Calculated properties

| Compound | Symmetry | Case | lab value | Functional | Remark | Result |
|---|---|---|---|---|---|---|
| orthorhombic Cu2MnSnS4 (copper manganese tin sulfide) | #39 | in the unit cell of Cu2HgSnS4 | unstrained Cu2MnSnS4 (stannite, I-42m): band gap 1.59 eV (direct) | DFT (r2SCAN) | - | computed band-gap energy 0.00 eV |
| trigonal GaAl3Ba2O8 | #143 | - | - | HISS | - | computed smallest direct gap 6.428 eV |
| Ga2Se2Te | I41md | -1.5% biaxial strain in the (001) plane | unstrained Ga2Se2Te (I41md): volume 28.26 Å³/atom (diffraction) | MACE-MPA-0 (machine-learned potential) | - | volume 29.4 Å³ per atom |
| trigonal Cd5Hg3S7Se | #156 | - | - | DFT (r2SCAN) | - | electron band mass 0.08 mₑ |
| hexagonal Ni2YMg | #194 | - | - | MACE-MPA-0 (machine-learned potential) | - | volume 17.4 Å³ per atom |
| θ-CuAl2 | - | - | volume 14.96 Å³/atom (diffraction) | SevenNet-0 (machine-learned potential) | - | volume 14.8 Å³ per atom |
| PbTe | P63/mmc | - | PbTe (face-centred cubic): band gap 0.29 eV | TASK | - | computed band-gap energy 0.99 eV |
| tetragonal PbPt5P | #123 | - | - | SG4 | - | computed band-gap energy 0.00 eV |
| orthorhombic BiSc3Se2 | #71 | in the unit cell of Sc3BiTe2 | - | DFT-LDA | - | electronic density of states near the Fermi level (within about 0.2 eV) 0.743 states/eV per atom |
| monoclinic Al2InGaN4 | #12 | under uniaxial strain of +0.75% in the [001] direction | - | hybrid DFT (HSE06) | - | volume 9.6 Å³ per atom |
| trigonal Bi2ZnS4 | #164 | - | - | rev-vdW-DF2 | - | volume 26.5 Å³ per atom |
| orthorhombic InNb6Ti | #38 | - | - | MACE-MPA-0 (machine-learned potential) | - | E_form -0.03 eV atom⁻¹ |
| tetragonal Al4Cu2PtCo | #99 | - | - | hybrid DFT (HSE06) | - | electronic density of states near the Fermi level (within about 0.2 eV) 0.236 states/eV per atom; spin polarization near the Fermi level -19.26 %; highest spin moment of any atom 1.298 Bohr magnetons |
| monoclinic Be4CsAs2P | #12 | - | - | TM | - | E_form -0.19 eV atom⁻¹ |
| HfPd2In | P4/mmm | - | - | DFT (PBEsol) | - | volume 17.7 Å³ per atom |
| tetragonal Bi2GdO4Cl | #123 | -3% equibiaxial strain in (001) | - | MACE-MPA-0 (machine-learned potential) | - | ΔE vs. the undeformed cell 22.01 meV/atom; mean in-plane normal stress in the tension-positive convention -6.943 GPa |
| orthorhombic AlFe5Ti6 | #71 | - | - | DFT (PBEsol) | - | volume 12.9 Å³ per atom |
| orthorhombic AlCu5NiRu | #25 | - | - | LAK | - | optical reflectivity at a wavelength of 589 nm 61.22 %; index of refraction at 589 nm 3.192; imaginary part of the refractive index at 589 nm 3.918; index of refraction at 193 nm 1.450; imaginary part of the refractive index at 193 nm 1.913 |
| tetragonal Al5Sc4Mg | #123 | +1.5% equibiaxial strain in (001) | - | hybrid DFT (HSE06) | - | volume 19.3 Å³ per atom |
| cubic AlY3N | #221 | - | - | DFT (PBEsol) | - | volume 21.0 Å³ per atom |
| perovskite-type Rh3YB | - | - | volume 14.44 Å³/atom (diffraction) | DFT (PBEsol) | - | volume 14.3 Å³ per atom |
| hexagonal InB2N3 | #176 | - | - | M08-SO | - | computed band-gap energy 5.53 eV |
| trigonal In2B2Sb3As | #156 | - | - | OFR2 | doubtful: it includes the strain energy of another functional's geometry | E_form 0.25 eV atom⁻¹ |
| hexagonal AgLiC2 | #187 | - | - | optPBE-vdW | - | E_form 0.23 eV atom⁻¹ |
| VMoB3 | Amm2 | Amm2 order with 56% unlike pairs | - | MACE-MPA-0 (machine-learned potential) | - | configurational energy (C2/m ordering taken as zero) -10.82 meV/atom |
| triclinic C12H8Br2CuN4 | #2 | - | - | DFT (r2SCAN) | doubtful: it includes the strain energy of another functional's geometry | E_form -0.03 eV atom⁻¹ |
| orthorhombic HgCu2SiS2Se2 | #42 | - | - | DFT (r2SCAN) | - | electron band mass 0.14 mₑ |
| Fe2Rh5Si | Pbam | - | - | BEEF-vdW | - | magnetic moment 1.15 μ_B/atom |
| tetragonal Sn2Mn2Lu | #139 | -4.5% equibiaxial strain in (100) | - | hybrid DFT (HSE06) | not the ground state | magnetic moment 0.00 μ_B/atom |
| cubic Cu6Ti2B | #225 | - | - | DFT-LDA | - | electronic density of states near the Fermi level (within about 0.2 eV) 1.144 states/eV per atom |
| tetragonal MoHf4N4 | #87 | - | - | DFT (PBEsol) | - | minimum optical phonon frequency ω_min at the Γ point (imaginary modes negative) 123.4 1/cm |
| monoclinic Cd2FeSeTe2 | #12 | - | - | MACE-MPA-0 (machine-learned potential) | without LO-TO splitting | highest phonon wavenumber at q = 0 (without LO–TO splitting) 174 1/cm |